Ca3Ti2O7 [Cmc21], at 5 GPa by HSE06 hybrid DFT → computed direct band gap 4.106 eV [experiment: Ca3Ti2O7 (Cmc21) at ambient pressure: band gap 3.94 eV (single crystal, 300 K, optical absorption)]
cubic Cd3SbBr3 [Pm-3m, cubic], (111) plane strained biaxially by -1.2% by PET-MAD-S 1.6 (machine-learned potential) → cell volume per atom 28 Å^3/atom